Calculated properties

[r2SCAN] Y6PtAs2 (P-62m): maximum atomic magnetic moment μ_max = 0.40 Bohr magnetons, magnetisation μ0M = 0.23 T, magnitude of the spin polarization at the Fermi level = 56 %, energy change from FM to the most stable non-FM ordering = 24.4 meV per magnetic atom
[PBE] NaMnO2 (P21/c): maximum atomic magnetic moment μ_max = 3.03 Bohr magnetons, magnetisation μ0M = 0.00 T, energy change from FM to the most stable non-FM ordering = -60 meV per magnetic atom; vs experiment: NaMnO2 (C2/m): ordered moment 2.92 μB (for Mn)
[PBE] barium lanthanum ruthenium oxide Ba2LaRuO6 (C2/m): maximum atomic magnetic moment μ_max = 1.50 Bohr magnetons, magnetisation μ0M = 0.00 T, energy change from FM to the most stable non-FM ordering = -54 meV per magnetic atom; vs experiment: ordered moment 1.96 μB (for Ru, give or take 0.1, by neutron diffraction)
[r2SCAN] GaPtRhUSi (P4/nmm): maximum atomic magnetic moment μ_max = 2.35 Bohr magnetons, magnetisation μ0M = 0.00 T, magnitude of the spin polarization at the Fermi level = 0.0 %, energy change from FM to the most stable non-FM ordering = -44 meV per magnetic atom
[r2SCAN] Sm-Bi compound Sm5Bi3 (P63/mcm) (remark: 4f moments left out): maximum atomic magnetic moment μ_max = 0.11 Bohr magnetons, magnetisation μ0M = 0.02 T, magnitude of the spin polarization at the Fermi level = 10 %, energy change from FM to the most stable non-FM ordering = 5 meV per magnetic atom
[r2SCAN] zirconium nickel arsenide ZrNi4As2 (P42/mnm): maximum atomic magnetic moment μ_max = 0.13 Bohr magnetons, magnetisation μ0M = 0.07 T, magnitude of the spin polarization at the Fermi level = 9 %, energy change from FM to the most stable non-FM ordering = 1 meV per magnetic atom
[r²SCAN+U] Co3SbO6 (R3): maximum atomic magnetic moment μ_max = 2.58 Bohr magnetons, magnetisation μ0M = 0.00 T, energy change from FM to the most stable non-FM ordering = -7 meV per magnetic atom
[r2SCAN] Mn3AlN (Pm-3m): maximum atomic magnetic moment μ_max = 2.90 Bohr magnetons, magnetisation μ0M = 0.00 T, magnitude of the spin polarization at the Fermi level = 0.0 %, energy change from FM to the most stable non-FM ordering = -69 meV per magnetic atom
[PBE] CrBaSeS (P21/m): maximum atomic magnetic moment μ_max = 2.93 Bohr magnetons, magnetisation μ0M = 0.00 T, energy change from FM to the most stable non-FM ordering = -311 meV per magnetic atom
[PBE] Gd2LiSbO6 (P21/c): maximum atomic magnetic moment μ_max = 6.80 Bohr magnetons, magnetisation μ0M = 0.00 T, energy change from FM to the most stable non-FM ordering = -2 meV per magnetic atom
[r²SCAN+rVV10] nickel manganese oxide Ni4MnO5 (I4/m): maximum atomic magnetic moment μ_max = 4.03 Bohr magnetons, magnetisation μ0M = 0.00 T, energy change from FM to the most stable non-FM ordering = -154 meV per magnetic atom
[r²SCAN+U] potassium chromium fluoride K3Cr4F12 (Pm): maximum atomic magnetic moment μ_max = 3.14 Bohr magnetons, magnetisation μ0M = 0.64 T, energy change from FM to the most stable non-FM ordering = 4 meV per magnetic atom
[r2SCAN] Mn-Fe-Ir compound Mn4FeIr (P-1) (remark: the magnetic order is undecided): maximum atomic magnetic moment μ_max = 3.61 Bohr magnetons, magnetisation μ0M = 0.00 T, magnitude of the spin polarization at the Fermi level = 0.0 %, energy change from FM to the most stable non-FM ordering = -220.5 meV per magnetic atom
[r2SCAN] potassium copper vanadium oxide KCuVO4 (C2/c): maximum atomic magnetic moment μ_max = 0.60 Bohr magnetons, magnetisation μ0M = 0.00 T, energy change from FM to the most stable non-FM ordering = -20.2 meV per magnetic atom
[optB86b-vdW] copper tin fluoride CuSnF8 (Cmmm) (remark: the magnetic order is undecided): maximum atomic magnetic moment μ_max = 0.22 Bohr magnetons, magnetisation μ0M = 0.08 T, magnitude of the spin polarization at the Fermi level = 100 %, energy change from FM to the most stable non-FM ordering = -0.2 meV per magnetic atom
[r2SCAN] lithium calcium cobalt nitride LiCa2CoN2 (Pmmm): maximum atomic magnetic moment μ_max = 1.37 Bohr magnetons, magnetisation μ0M = 0.00 T, energy change from FM to the most stable non-FM ordering = -428 meV per magnetic atom